DFT results

When Cs2W3O9(TeO3) in P6_3 is calculated with revPBE, the shear modulus (isotropic average) is 17.1 GPa, the polycrystalline elastic modulus E is 44.4 GPa, the Poisson coefficient ν in the isotropic approximation is 0.295, the second-order elastic constant C11 is 111 GPa, the second-order elastic constant C12 is 49.8 GPa and the second-order elastic constant C13 is 16.9 GPa.
In experiments on Fe2GeO4 (Fd-3m), the optical gap is 2.3 eV (spinel, single crystal, approximate, optical absorption edge). We ran r²SCAN+rVV10 on Fe2GeO4 in Fd-3m and found that its calculated Eg is 0.00 eV.
We ran PET-OMATPES (a learned potential that was trained on r²SCAN), at its own relaxed structure and not DFT's on Cr5Ge3 in I4/mcm and found that its heat of formation is -0.11 eV atom⁻¹.
We ran revPBE on Ca12Al14O33 in I-4 and found that its ω_max(Γ) with LO-TO splitting is 877 1/cm.
Experiment gives Nb5Si3 (I4/mcm) a volume of 16.03 Å³/atom (diffraction). We ran rVV10 on Nb5Si3 in I4/mcm and found that its mean atomic volume is 16.4 Å³ per atom.
When pyrite-type PtAs2 (at the r2SCAN geometry) is calculated with CAM-B3LYP, the calculated Eg (direct) is 3.52 eV.
When monoclinic WO2 is calculated with optB88-vdW, the spin magnetic moment of W is 0.00 Bohr magnetons.
We ran r2SCAN meta-GGA on wurtzite CdSe in P6_3mc (remark: without LO-TO splitting) and found that its highest Γ-point phonon frequency is 184 1/cm.